Calculated properties

Q: What does GGA-PBEsol give for ZrVN2 in Pmm2 (on the lattice of NbVN2)?
A: The density of states within about 0.2 eV of the Fermi energy is 0.665 states/eV per atom and the mean Fermi velocity ⟨vF⟩ is 2.474 10⁵ m/s.

Task: estimate the MACE-MPA-0 (machine-learned potential) result for PtFeCoNi in Pmm2 (remark: without LO-TO splitting).
Answer: highest optical phonon frequency at Γ 211 1/cm

Experiment gives NaCl (Fm-3m) a highest zone-centre phonon of 164 cm⁻¹ (film, far-infrared transmission).
Q: What does GGA-PBEsol give for rock-salt NaCl in Fm-3m (remark: without LO-TO splitting)?
A: The highest optical phonon frequency at Γ is 167 1/cm.

Q: What does GGA-PBEsol give for InGaPSb in Pm (-2.25% uniaxial strain along [100])?
A: The a is 5.856 Å, the unit-cell parameter b is 4.252 Å, the lattice parameter c is 8.547 Å, the crystallographic density Dx is 5.263 g/cm³, the average nearest-neighbor distance is 2.501 Å and the smallest first-neighbour distance of antimony is 2.594 Å.

Task: estimate the MACE-MPA-0 (machine-learned potential) result for MoGeHf in I4mm.
Answer: elastic constant C44 71.30 GPa, Voigt-Reuss-Hill Poisson ratio ν_VRH 0.326, longitudinal sound velocity vl (polycrystalline) 4.933 km/s, polycrystalline shear wave velocity 2.507 km/s and θD from the mean sound velocity 322.4 K

Task: estimate the PET-MAD-S 1.6 (machine-learned potential) result for PbCuPF in P4/mmm.
Answer: GH 28.84 GPa, Young's modulus (Voigt–Reuss–Hill average) 75.18 GPa, elastic constant C11 72.45 GPa, elastic constant C12 38.85 GPa, elastic constant C13 33.16 GPa and elastic constant C33 307.6 GPa

Q: What does GGA-PBEsol give for TaWRu2 in Pmmm (at 15 GPa)?
A: The density of states within about 0.2 eV of the Fermi energy is 0.985 states/eV per atom and the mean Fermi velocity ⟨vF⟩ is 4.521 10⁵ m/s.

Q: What does PBE0 give for GaAlAsSb in P3m1 (-1% biaxial strain in the (0001) plane) (remark: doubtful: the run may have ended in a false, metastable or unconverged electronic or spin state)?
A: The theoretical energy band gap is 0.52 eV.

Q: What does GGA-PBEsol give for ScIn3N4 in Pm-3m (-1.5% biaxial strain in the (001) plane)?
A: The lowest ω_opt(Γ) (< 0 if imaginary) is 110.1 1/cm.

Task: estimate the GGA-PBEsol result for CoPdSi2 in P4mm.
Answer: cell volume per atom 12.5 Å³ per atom

Q: What does MACE-MPA-0 (machine-learned potential) give for CoAl in R-3m (-2% biaxial strain in the (0001) plane)?
A: The cell volume per atom is 11.8 Å³ per atom.

Q: What does DFT-LDA give for CuMn2BiTe4 in Cm (remark: doubtful: it includes the strain energy of another functional's geometry)?
A: The E_f is 0.31 eV atom⁻¹.

Q: What does SevenNet-l3i5 (machine-learned potential) give for TiMo2B6 in R-3m?
A: The GH is 87.93 GPa, the Young's modulus (Voigt–Reuss–Hill average) is 239.5 GPa, the elastic constant C11 is 471.2 GPa, the elastic constant C12 is 245.0 GPa, the elastic constant C13 is 213.0 GPa and the elastic constant C33 is 351.9 GPa.

Q: What does GGA-PBEsol give for KScHf2O6 in Amm2 (at 8 GPa) (remark: doubtful)?
A: The electron effective mass m* is 1.98 mₑ.

Task: estimate the PET-MAD-S 1.6 (machine-learned potential) result for Al5GaP6 in P31m.
Answer: cell volume per atom 20.5 Å³ per atom

Q: What does GGA-PBE give for Ge5C in P-62m (+2% biaxial strain in the (0001) plane, other dimensions held)?
A: The average nearest-neighbor distance is 2.135 Å, the smallest first-neighbour distance of germanium is 2.097 Å and the d_max from Ge to its first coordination shell is 2.534 Å.